DFT results

simple cubic Bi in Pm-3m | r2SCAN+rVV10 | intraband plasma frequency: 12.01 eV | root-mean-square Fermi velocity: 18.8 ×10⁵ m/s | product of resistivity and mean free path: 6.58 ×10⁻¹⁶ Ω m²
La3SbAs2 in Immm | r2SCAN+rVV10 | closest La–As contact distance: 3.07 Å | closest La–Sb contact distance: 3.16 Å
Tl3Pu2VSe6 (thallium plutonium vanadium selenide) in C2/m | r2SCAN+rVV10 | Fermi-level DOS including spin-orbit effects: 0.33 per eV per atom
BPN3H9 in P21/c | r2SCAN+rVV10 | mean atomic volume: 9 Å³ per atom [observed: volume = 9.78 Å³/atom (diffraction)]
Y2Mo3O12 (yttrium molybdenum oxide) in C2/c | r2SCAN | computed minimum direct band gap: 3.62 eV
Sr2Pt4GaSb3 (strontium platinum gallium antimonide) in P-4m2 | r2SCAN | interband imaginary permittivity ε″ at 0.5 eV: 46 | interband imaginary permittivity ε″ at 0.75 eV: 34 | interband imaginary permittivity ε″ at 1 eV: 27 | interband imaginary permittivity ε″ at 1.25 eV: 17 | interband imaginary permittivity ε″ at 1.5 eV: 15 | interband imaginary permittivity ε″ at 2 eV: 11
CaMg11Rh intermetallic in C2/m | r2SCAN | L*: 88 | redness (a*): 1 | b* coordinate in CIELAB colour space: 0.00 | chroma in the CIE L*a*b* colour space: 1
NaAgPbCl4 in Imma | r2SCAN+rVV10 | computed direct band gap with SOC: 3.16 eV
LaAgSeS in R-3m | r2SCAN+rVV10 | zz component of the Ag electric-field-gradient tensor in its principal axis system: -1.73 ×10²¹ V/m² | Ag-site field-gradient asymmetry parameter: 0.00 | zz component of the La electric-field-gradient tensor in its principal axis system: 6.45 ×10²¹ V/m² | La-site field-gradient asymmetry parameter: 0.00 | La NQCC (absolute value): 32.1 MHz | highest pure quadrupole resonance frequency of lanthanum: 6.88 MHz
Ag6ZnSn in Amm2 | r2SCAN | PDOS(EF) of silver 4d orbitals per eV per atom of Ag: 0.042 | PDOS(EF) of zinc 3d orbitals per eV per atom of Zn: 0.005 | PDOS(EF) of tin 5s orbitals per eV per atom of Sn: 0.088 | PDOS(EF) of tin 5p orbitals per eV per atom of Sn: 0.54
MoIr2Si3 in Pmc21 | r2SCAN | interband imaginary permittivity ε″ at 3 eV: 12 | interband imaginary permittivity ε″ at 5 eV: 13
YScSn in I4/mmm | r2SCAN | 11 component of the elastic stiffness tensor in Voigt notation: 109 GPa | 12 component of the elastic stiffness tensor in Voigt notation: 46.9 GPa | 13 component of the elastic stiffness tensor in Voigt notation: 37.3 GPa | 33 component of the elastic stiffness tensor in Voigt notation: 156 GPa | 44 component of the elastic stiffness tensor in Voigt notation: 37.8 GPa | 66 component of the elastic stiffness tensor in Voigt notation: 56.8 GPa
CsRb2SrBr5 (cesium rubidium strontium bromide) in Immm | r2SCAN+rVV10 shifted to the HSE06 gap | static index of refraction (electronic only): 1.62 | high-frequency dielectric constant: 2.63 | n(589 nm): 1.65 | long-wavelength refractive-index anisotropy: 0.013 | birefringence at 589 nm: 0.014 | Abbe value: 36
CrAl2 in Cmcm | r2SCAN | volume-normalized absorption cross section of a small nanosphere in water (400–700 nm): 12 μm²/μm³ | volume-normalized absorption cross section of a small nanosphere in water (700–1350 nm): 4.5 μm²/μm³
C4H7NO6 in P21/c | r2SCAN+rVV10 shifted to the HSE06 gap | direct-transition absorption onset at α = 1 × 10⁴ cm⁻¹: 5.34 eV | computed absorption edge offset above Eg: 0.28 eV | direct-transition absorption onset at α = 10 × 10⁴ cm⁻¹: 6.45 eV | linear absorption coefficient (direct transitions, 589 nm): 0.00 per μm | photovoltaic efficiency limit of a 0.5 μm film from direct optical transitions: 0.0 %
K6MgTe4 in P63mc | r2SCAN+rVV10 | hull distance: 0.0 meV per atom | cohesive energy: 2.82 eV/atom | density: 2.95 g/cm³ | ΔHf (incl. SOC): -1.238 eV/atom